| Crystal | Space group | experiment | Functional | Remark | max. atomic moment [Bohr magnetons] | Saturation magnetization [T] | Absolute DOS spin polarization at E_F [%] | Energy by which FM order is favored over the best competing order [meV per magnetic atom] |
|---|---|---|---|---|---|---|---|---|
| NaCl-type cerium phosphide | - | ordered moment = 0.81 μB (for Ce) | r2SCAN+rVV10 | the magnetic order is undecided | 0.84 | 0.20 | 86 | 2 |
| SrMnSi2 | Cmcm | - | DFT-r2SCAN | - | 3.71 | 0.00 | 0.00 | -145 |